Calculated properties

GGA-PBEsol gives Hf5Fe4Pd (space group P4/mmm) a volume of 15.4 Å^3/atom.

GGA-PBEsol predicts that the (311) surface of L12 Fe3Pt (space group Pm-3m) (5.5 Å film) has a surface energy σ of 2.60 J/m².

TM gives a two-dimensional structure of RhBiBr6 (space group C2) (3 layers) an electron affinity χ of 4.76 eV.

HSE06 hybrid DFT predicts that a (100) surface slab of TiZrAs (about 8 Å thick) has a computed band gap of 0.00 eV.

r²SCAN+D3(BJ)-ATM+SOC predicts that a neutral native Y interstitial (Y_i) in YCaSeS (space group R3m) (28-atom cell, from the pure elements) (remark: doubtful: it includes the strain energy of another functional's geometry) has a ΔEf of 5.33 eV.

r2SCAN meta-GGA gives CrFePt6 (space group P4/mmm) a volume of 14.8 Å^3/atom.

MACE-MPA-0 (machine-learned potential) gives Pb4CdTe3S2 (space group Imm2) a volume of 31.0 Å^3/atom.

HSE06 hybrid DFT predicts that Ca substituting for Mg (next to 1 Al, 4 Cu and 8 Mg) in Mg2CuAl (space group P4mm) (1 in 16) (remark: doubtful: it includes the strain energy of another functional's geometry) has a substitutional energy of 0.23 eV.

PET-OMat-S (machine-learned potential) predicts that the (100) surface of Ni2ZrGe2 (space group P4/nmm) (3.8 Å film) has a surface energy σ of 1.25 J/m².

HSE06 hybrid DFT predicts that Nb3Ge (space group Cmcm) has a volume of 16.9 Å^3/atom. Experiment gives Nb3Ge (Pm-3n) a volume of 17.25 Å³/atom (diffraction).

r²SCAN+D3(BJ)+SOC gives a (10-10)-oriented Bi2AsSe surface (space group R-3m) (10.6 Å film) a work function Φ of 4.25 eV.

MACE-MPA-0 (machine-learned potential) predicts that a neutral P antisite on the As site (P_As) in Au2Sr2PAs (space group P-6m2) (24-atom cell, from the pure elements) has a ΔEf of 0.05 eV.

r2SCAN meta-GGA predicts that a Cl-for-C substitution (Cl_C) in Zn2Ru2YC (space group P4/mmm) (1 in 4) has a mean density of states in a window of roughly ±0.4 eV centred on EF of 0.410 states/eV per atom.

DFT-LDA predicts that a (001) surface slab of Zn3Fe4 (about 10 Å thick ({100} on the underlying cubic axes), with In for the outermost Zn) has a mean density of states in a window of roughly ±0.2 eV centred on EF of 1.011 states/eV per atom, a spin polarization near EF of 10.14 % and a largest atomic spin magnetic moment of 2.001 Bohr magnetons.

PET-MAD-S 1.6 (machine-learned potential) gives a Pb-for-Cu substitution (Pb_Cu) (site 1 of 2) in kesterite-type ZnCu2GeS4 (1 in 8) a substitutional energy of 1.74 eV.

GGA-PBEsol predicts that a neutral missing O atom (v_O) in ZnO (space group Pm-3n) (24-atom cell, Zn-rich) has a ΔEf of 1.03 eV.

GGA-PBEsol predicts that a neutral missing N atom (v_N) (next to 6 Mo) in Mo3TiC2N2 (space group P3m1) (32-atom cell) has a mean density of states in a window of roughly ±0.4 eV centred on EF of 0.517 states/eV per atom, a spin polarization near EF of -0.92 %, a total magnetization of the cell of 1.946 Bohr magnetons and a largest atomic spin magnetic moment of 0.260 Bohr magnetons.

DFT-LDA gives a (100)-oriented GaBa surface (space group I4/mmm) (14.6 Å film) (remark: doubtful: it includes the strain energy of another functional's geometry) a surface energy σ of 0.81 J/m².

r2SCAN meta-GGA predicts that an In-for-W substitution (In_W) in WB (space group C2/c) (1 in 14) has a mean density of states in a window of roughly ±0.4 eV centred on EF of 0.357 states/eV per atom.

r2SCAN meta-GGA gives a Pt-for-Si substitution (Pt_Si) (site 1 of 2) in SiO2 (space group P212121) (12.5% Pt) an average distance from the dopant site to its 4 nearest neighbors of 1.893 Å and a ΔV/V (per-atom volumes) of 1.041 %.

rev-vdW-DF2 gives a (110)-oriented Zn2AuTi surface (space group F-43m) (6.6 Å film) a mean density of states in a window of roughly ±0.2 eV centred on EF of 0.768 states/eV per atom.

HSE06 hybrid DFT predicts that Bi4Sr4K2RbCs (space group I4mm) has a computed band gap of 1.12 eV.

GGA-PBEsol predicts that a Pb-for-Si substitution (Pb_Si) in thortveitite (Sc2Si2O7) (space group C2/m) (1 in 6) has a substitutional energy of 7.32 eV.

r²SCAN+D4 gives a Cu-for-Zn substitution (Cu_Zn) in alpha-ZnK2Br4 (space group P21/m) (25% Cu) a computed largest gap near EF of 3.480 eV and a computed energy of the lowest unoccupied state relative to the highest occupied state of 0.464 eV.